Computed values

- kappa-Ga2O3 (space group Pna21): r²SCAN, of the electrons alone, at long wavelengths refractive index 1.972, birefringence 0.026; vs experiment: Ga2O3 (Pna21): refractive index = 1.94 (film, 185 nm, at 633 nm, spectroscopic ellipsometry)
- BaLiSb (space group No. 194): r²SCAN, of the electrons alone, at long wavelengths refractive index 2.911, birefringence 0.156